First-principles data

Y3CO (space group C2/m) was studied in DFT-r2SCAN, where its volume equals 18.9 Å³/atom.
Within DFT-r2SCAN, Li2BaNd2Sc2Te6 (space group R-3m) is found to have a volume of 29.2 Å³/atom.
Mg4VO5 (space group I4/m) was studied in r2SCAN+U, where its volume equals 9.5 Å³/atom.
Bi2Pb12Se15 (space group R-3m) was studied in r2SCAN+rVV10, where its volume equals 28.9 Å³/atom.
W2Na2O7 (space group Ima2) was studied in DFT-r2SCAN, where its volume equals 12.8 Å³/atom. Measurements on W2Na2O7 (Cmce) find a volume of 14.36 Å³/atom (diffraction).
Within r2SCAN+D4, As (space group Cmce) is found to have a volume of 23.7 Å³/atom. When it is measured, the volume is 22.43 Å³/atom (diffraction).
Within r2SCAN+rVV10, ordered SnSe0.75S0.25 (space group Pm) is found to have a volume of 26.6 Å³/atom.
Pt4VTa (space group Pmmm) was studied in DFT-r2SCAN, where its volume equals 15.2 Å³/atom.
TaZr3LiN6 (space group Fdd2) was studied in DFT-r2SCAN, where its volume equals 12.4 Å³/atom.
TiTh2O6 (space group Ccce) was studied in DFT-HSE06, where its volume equals 13.4 Å³/atom.
Ag2BaP4 (space group Fddd) was studied in r2SCAN+rVV10, where its volume equals 21.6 Å³/atom.
Within r2SCAN+U, VSr2O4 (space group Pna21) is found to have a volume of 14.7 Å³/atom. Experiment gives VSr2O4 (I4/mmm) a volume of 13.22 Å³/atom (diffraction).
Within DFT-r2SCAN, NbRuO5 (space group P-1) is found to have a volume of 11.5 Å³/atom.
WTe3O9 (space group P63) was studied in r2SCAN+rVV10, where its volume equals 13.8 Å³/atom.
Within DFT-r2SCAN, Mg2CoRhO6 (space group R3) is found to have a volume of 9.6 Å³/atom.
InGeTe2 (space group P21/c) was studied in r2SCAN+rVV10, where its volume equals 33.6 Å³/atom.
Ta2AcO6 (space group Cmcm) was studied in r2SCAN+rVV10, where its volume equals 14.1 Å³/atom.
FeCuLa2O6 (space group R-3) was studied in r2SCAN+U, where its volume equals 11.8 Å³/atom.
ZnCo7B4 (space group Pmm2) was studied in DFT-r2SCAN, where its volume equals 9.0 Å³/atom.
Sn9Ga2Dy5 (space group Immm) was studied in DFT-r2SCAN, where its volume equals 25.0 Å³/atom.
TaSc3O7 (space group C2/m) was studied in DFT-r2SCAN, where its volume equals 13.2 Å³/atom.
Tc5Si3 (space group I4/mcm) was studied in DFT-r2SCAN, where its volume equals 13.3 Å³/atom.
Mn2NiGeO6 (space group R3) was studied in r2SCAN+U, where its volume equals 10.0 Å³/atom.
Within DFT-r2SCAN, Nb2SnO5F (space group Pmm2) is found to have a volume of 14.3 Å³/atom.
Within DFT-r2SCAN, ordered Mg0.125Hg0.5Cd0.375 (space group I4/mmm) is found to have a volume of 22.5 Å³/atom.
Within r2SCAN+rVV10, MgCu2Se6 (space group Pnnm) is found to have a volume of 20.5 Å³/atom.
LiSbO3 (space group R-3) was studied in DFT-r2SCAN, where its volume equals 11.3 Å³/atom. Experiment gives LiSbO3 (Pnna) a volume of 10.78 Å³/atom (diffraction).
Within DFT-r2SCAN, Ni6CoFe (space group Fm-3m) is found to have a volume of 10.8 Å³/atom.
Ga4Ge3O12 (space group C2/m) was studied in DFT-r2SCAN, where its volume equals 10.2 Å³/atom.
Within DFT-HSE06, PbBi12O20 (space group I23) is found to have a volume of 16.6 Å³/atom. In the lab, it shows a volume of 16.52 Å³/atom (293 K, diffraction).
MnMgF4 (space group Cmmm) was studied in r2SCAN+U, where its volume equals 12.0 Å³/atom.
CaYIr4 (space group P63mc) was studied in DFT-r2SCAN, where its volume equals 17.7 Å³/atom.